Calculations on AuCu3-type YSn3 with PBEsol (remark: without LO-TO splitting) yield a highest-frequency Γ mode without LO–TO splitting of 152 1/cm.

Calculations on In3P2As (I-4m2) with PBEsol (remark: without LO-TO splitting) yield a highest-frequency Γ mode without LO–TO splitting of 315 1/cm.

Calculations on rocksalt lead monotelluride (at 2 GPa) with PBEsol (remark: without LO-TO splitting) yield a highest-frequency Γ mode without LO–TO splitting of 59 1/cm. As measured, PbTe (rocksalt, Fm-3m) at ambient pressure has a highest zone-centre phonon of 25.81 cm⁻¹ (single crystal, 100 K, inelastic neutron scattering).

Calculations on CuAu-ordered Ga0.5Al0.5N with PET-OMat-S (machine-learned potential) (remark: without LO-TO splitting) yield a highest-frequency Γ mode without LO–TO splitting of 672 1/cm.

Calculations on TaVN2 (Imm2) with PBEsol (remark: without LO-TO splitting) yield a highest-frequency Γ mode without LO–TO splitting of 675 1/cm.

Calculations on LuBi2O4Cl (P4/mmm) with PBEsol (remark: without LO-TO splitting) yield a highest-frequency Γ mode without LO–TO splitting of 542 1/cm.

Calculations on LiPt5 (P6/mmm) with r2SCAN (remark: without LO-TO splitting) yield a highest-frequency Γ mode without LO–TO splitting of 247 1/cm.

Calculations on rocksalt niobium(IV) carbide (Fm-3m) with PET-OMAD-S (machine-learned potential) (remark: without LO-TO splitting) yield a highest-frequency Γ mode without LO–TO splitting of 517 1/cm. As measured, it has a zone-centre TO phonon of 17 THz (zone-centre optical mode, TO and LO not distinguished).

With SevenNet-l3i5 (machine-learned potential), we obtain for MgZnSe2 (R-3m) (remark: without LO-TO splitting) a highest-frequency Γ mode without LO–TO splitting of 232 1/cm.

Calculations on rutile tin(IV) oxide (at 12 GPa) with PBEsol (remark: without LO-TO splitting) yield a highest-frequency Γ mode without LO–TO splitting of 803 1/cm. Measurements on SnO2 (rutile, P42/mnm) at ambient pressure find a highest zone-centre phonon of 779.2 cm⁻¹ (powder, Raman).

Calculations on ZrSiC2 (P63mc) with PET-OMAD-S (machine-learned potential) (remark: without LO-TO splitting) yield a highest-frequency Γ mode without LO–TO splitting of 781 1/cm.

With PBEsol, we obtain for K4BeP2 (R-3m) (remark: without LO-TO splitting) a highest-frequency Γ mode without LO–TO splitting of 859 1/cm.

Calculations on α-titanium ((0001) in-plane biaxial strain of -1.6%) with PBEsol (remark: without LO-TO splitting) yield a highest-frequency Γ mode without LO–TO splitting of 197 1/cm.

Calculations on magnesium diboride (P6/mmm) (fixed LuB2 cell) with LDA (remark: without LO-TO splitting) yield a highest-frequency Γ mode without LO–TO splitting of 655 1/cm.

Calculations on AgAl3 (R-3m) with PET-OMAD-S (machine-learned potential) (remark: without LO-TO splitting) yield a highest-frequency Γ mode without LO–TO splitting of 326 1/cm.

Calculations on Si2GeSn (Pmm2) (+1.5% biaxial strain in the (001) plane) with PBEsol (remark: without LO-TO splitting) yield a highest-frequency Γ mode without LO–TO splitting of 433 1/cm.

Calculations on ordered Sc0.5In0.5N (R3m) (at 10 GPa) with PBEsol (remark: without LO-TO splitting) yield a highest-frequency Γ mode without LO–TO splitting of 635 1/cm.

With r2SCAN, we obtain for ordered Zr0.5Ti1.5N (Amm2) (remark: without LO-TO splitting) a highest-frequency Γ mode without LO–TO splitting of 604 1/cm.

With PET-OMAD-S (machine-learned potential), we obtain for BAl2As3 (P3m1) (remark: without LO-TO splitting) a highest-frequency Γ mode without LO–TO splitting of 619 1/cm.

Calculations on AlB2-type yttrium diboride with PBEsol (remark: without LO-TO splitting) yield a highest-frequency Γ mode without LO–TO splitting of 626 1/cm.

With PET-OMAD-S (machine-learned potential), we obtain for Sb3AlP4 (P-4m2) (remark: without LO-TO splitting) a highest-frequency Γ mode without LO–TO splitting of 414 1/cm.

With PBEsol, we obtain for rock-salt InSb (Fm-3m) (remark: without LO-TO splitting) a highest-frequency Γ mode without LO–TO splitting of 108 1/cm. When InSb (zinc blende, F-43m) is measured, the highest zone-centre phonon is 180 cm⁻¹ (Raman spectroscopy).

With SCC-DFTB (tight binding), we obtain for hcp metallic silver (P63/mmc) (at 3 GPa) (remark: without LO-TO splitting) a highest-frequency Γ mode without LO–TO splitting of 109 1/cm.

With PBEsol, we obtain for RhCuAl2 (Fm-3m) (remark: without LO-TO splitting) a highest-frequency Γ mode without LO–TO splitting of 312 1/cm.